r2SCAN-L run on Ni2MnGa [I4/mmm, no. 139] finished: calculated band gap = 0.00 eV; vs experimental value: Ni2MnGa (phase not stated): band gap 0 eV (metallic, no gap)
TASK run on CsRb2I3Br6 [C2/m, no. 12] finished: calculated band gap = 2.59 eV
DFT (r2SCAN) run on Hf3Pd2NiGaAl2, thin (010)-oriented layer, t_film ≈ 12 Å, surface ∥ parent {10-10}_hex, Cu replacing the outermost Pd finished: calculated band gap = 0.00 eV
rev-vdW-DF2 run on WMoS3Se [P2/m], sheet, 2 layers finished: calculated band gap = 1.33 eV
hybrid DFT (HSE06) run on Hf2Se, (0001) film, about 12 Å thick, with Ti for the outermost Hf finished: calculated band gap = 0.00 eV
HSE12 run on MgScIr2Ga2 (11-20) [P-3m1, no. 164], d_slab = 6.5 Å finished: calculated band gap = 0.00 eV
r2SCAN+D3(BJ) run on Mg2VI6 [P-31m, no. 162] finished: calculated band gap = 2.34 eV
hybrid DFT (HSE06) run on LaRhNP [P4/nmm], (100) surface, 5.8 Å film finished: calculated band gap = 0.00 eV
TM run on Ti3MoPt (110) [Cmcm, no. 63], d_slab = 8.5 Å finished: calculated band gap = 0.00 eV
HSE12 run on ZnHfN2 (11-20) [P3m1, no. 156], d_slab = 9.7 Å finished: calculated band gap = 3.44 eV
HSEsol run on HfIrCoIn (110) [F-43m, no. 216], d_slab = 6.7 Å finished: calculated band gap = 0.00 eV
hybrid DFT (HSE06) run on Mo2STe2Se [Pm, no. 6] finished: calculated band gap = 0.00 eV
hybrid DFT (HSE06) run on BaZnOS [P3m1], (11-20) surface, 4.0 Å film finished: calculated band gap = 3.64 eV; vs experimental value: bulk BaZnOS (Cmcm): optical gap 3.9 eV (give or take 0.3, at an unstated temperature, by diffuse-reflectance spectroscopy)
PBEsol+DMFT run on FeCu8 (100) [I4/mmm, no. 139], d_slab = 7.6 Å (remark: not the ground state) finished: calculated band gap = 0.00 eV
DFT (r2SCAN) run on NbV2Ga2, thin (001)-oriented layer, film thickness ca. 10 Å, Miller indices {110} referred to the underlying tetragonal lattice finished: calculated band gap = 0.00 eV
hybrid DFT (HSE06) run on Cs2InBr4Cl [I4mm] finished: calculated band gap = 3.93 eV
DFT (PBEsol) run on V8AlGe2 [C2/m] finished: calculated band gap = 0.00 eV
HISS run on Nb2Cu, (001) film, about 9 Å thick, with Zr for the outermost Nb finished: calculated band gap = 0.00 eV
vdW-DF-C09 run on CaMgLaPt2 [F222, no. 22] finished: calculated band gap = 0.00 eV
DFT (PBEsol) run on YAl, thin (001)-oriented layer, thickness ≈ 11 Å, Ga substituted for the outermost Al finished: calculated band gap = 0.00 eV
hybrid DFT (HSE06) run on Pb3Sn2SeTe4 (100) [Imm2, no. 44], d_slab = 8.9 Å finished: calculated band gap = 0.96 eV
DFT (PBEsol) run on NbCoSi (001) [P4/nmm, no. 129], d_slab = 18.5 Å finished: calculated band gap = 0.00 eV
CAM-B3LYP run on PbCdSn2Se2S2 [C2/m] finished: calculated band gap = 2.98 eV
HSE12 run on ScVB4 (11-20) [P6/mmm, no. 191], d_slab = 9.1 Å finished: calculated band gap = 0.00 eV